WSSe (space group P-6m2) | LDA | theoretical band gap: 0.8 eV; vs expt.: WSSe (P3m1): optical gap 1.84 eV (film, 1 layer, photoluminescence band centre)
Tl3SbCl6 (space group Fm-3m), under 3 GPa pressure | HSE06@PBE | theoretical band gap: 1.0 eV
MgZn2Te3 (space group P-4m2) | PBE | theoretical band gap: 1.6 eV
BaGeSi3O9 (space group P-6c2) | HSEsol | theoretical band gap: 5.7 eV